DFT results

At the r²SCANh level, coloradoite (mercury(II) telluride) (ISPIN = 1) shows a cell volume per atom of 35.1 Å³ per atom. Measurements on HgTe (F-43m) find a volume of 33.50 Å³/atom (diffraction).

At the r2SCAN level, TlIn5S6 in P21/m shows a cell volume per atom of 25.7 Å³ per atom.

At the PBEsol level, Sc7Al3 in Immm shows a cell volume per atom of 20.9 Å³ per atom.

At the r²SCAN+rVV10 level, Pb7TeBr12 in R-3 shows a cell volume per atom of 38.0 Å³ per atom.

At the HSE06 level, Tl6ZnCl8 in Fm-3m shows a cell volume per atom of 34.8 Å³ per atom.

According to r²SCAN+rVV10, Sr2PtN2 in I4/mmm has a cell volume per atom of 18.8 Å³ per atom.

At the HSE06 level, CdBeS2 in Pna21 shows a cell volume per atom of 19.1 Å³ per atom.

According to r²SCAN+rVV10, sulvanite Cu3NbS4 in P-43m has a cell volume per atom of 20.1 Å³ per atom. As measured, Cu3NbS4 (P-43m) has a volume of 20.80 Å³/atom (294 K, diffraction).

At the HSE06+D3 level, Ag2SiTeS2 in Cmc21 shows a cell volume per atom of 23.3 Å³ per atom.

At the HSE06 level, K3TaO4 in Fmm2 shows a cell volume per atom of 19.5 Å³ per atom.

According to r²SCAN+rVV10, TaS2 in P-6m2 has a cell volume per atom of 19.6 Å³ per atom. In the lab, TaS2 (Fmm2) shows a volume of 35.06 Å³/atom (diffraction).

According to r2SCAN, Sr5Ti5O13 in P-1 has a cell volume per atom of 13.1 Å³ per atom.

At the r2SCAN level, Sc3SbTe2 in C2/c shows a cell volume per atom of 25.5 Å³ per atom.

At the r2SCAN level, Sc6FeTe2 in P-62m (ISPIN = 1) shows a cell volume per atom of 21.6 Å³ per atom.

At the OFR2 level, Fe13Ge3 in Pm-3m shows a cell volume per atom of 11.4 Å³ per atom.

According to r2SCAN, Mg2Cu3Ge in P63/mmc has a cell volume per atom of 14.5 Å³ per atom.

At the r²SCAN+U level, MnAlGeO5 in Pnnm shows a cell volume per atom of 12.2 Å³ per atom.

At the r2SCAN level, Ti4ZnN2 in P63/mmc shows a cell volume per atom of 12.7 Å³ per atom.

At the r²SCAN+rVV10 level, MgHg3Se4 in I-42m shows a cell volume per atom of 28.2 Å³ per atom.

According to r2SCAN, TiMnSn4 in P6222 has a cell volume per atom of 21.8 Å³ per atom.

At the r2SCAN level, Ti2CSe in P63/mmc shows a cell volume per atom of 13.4 Å³ per atom.

At the r2SCAN level, HfTi2Sb in P42/mmc shows a cell volume per atom of 19.2 Å³ per atom.

According to r²SCAN+U, Sr3Ni2O5 in Immm has a cell volume per atom of 13.6 Å³ per atom.

According to r2SCAN, PdCd6 in Cmcm has a cell volume per atom of 20.5 Å³ per atom.